First-principles data

CrRuIrGa, (110) film, about 10 Å thick, with Mo for the outermost Cr by r²SCAN -> net moment 0.39 μB per atom
cubic Fe5Rh3 (Im-3m) by r²SCAN -> net moment 2.31 μB per atom
cubic iron(111) slab (Fm-3m), 9.8 Å thick film by GGA-PBEsol (remark: doubtful) -> net moment 0.28 μB per atom
tetragonal FeCoRu2Ga4 (I4mm) by BEEF-vdW -> net moment 0.23 μB per atom
tetragonal ordered CoGa0.8Al0.2(101) slab (P4/mmm), 11.1 Å thick film by GGA-PBEsol (remark: doubtful) -> net moment 0.17 μB per atom
Y4Ni2Si3Ge (Cm) by HSE06 -> net moment 0.08 μB per atom
cubic manganese monogermanide (P2_13) by GGA-PBEsol -> net moment 0.93 μB per atom [lab value: saturation moment per atom 1 μB (cubic B20 (FeSi type), ceramic, high-field magnetisation)]
tetragonal BaFeSi3(100) slab (I4mm), 8.5 Å thick film by GGA-PBEsol -> net moment 0.22 μB per atom
Fe3Co3Ni (R3m) by r²SCAN -> net moment 2.08 μB per atom
Mg2Co3Ga, (10-10) film, about 8 Å thick (on the ordered crystal's own axes), with Cu for the outermost Co by HSE06 -> net moment 0.81 μB per atom
Ir4CoAl5 (P4/mmm), (110) surface, 8.4 Å film by BEEF-vdW -> net moment 0.03 μB per atom
orthorhombic Ni2AsPO8 (Imm2) by PBEsol+SOC -> net moment 0.17 μB per atom
Sc4FeRh3 (I4/mmm), (100) surface, 6.7 Å film by HSE06 -> net moment 0.19 μB per atom
V4MoPt5 (P4/mmm), (101) surface, 10.6 Å film by GGA-PBEsol -> net moment 0.17 μB per atom
hexagonal Sc2Co3Al(10-10) slab (P6_3/mmc), 8.7 Å thick film by GGA-PBEsol (remark: doubtful: the cells may be in different spin or electronic states, so their differences needn't come from the stated change) -> net moment 0.08 μB per atom
rhombohedral NaTbS2(11-20) slab (R-3m), 7.9 Å thick film by HSE06 -> net moment 1.50 μB per atom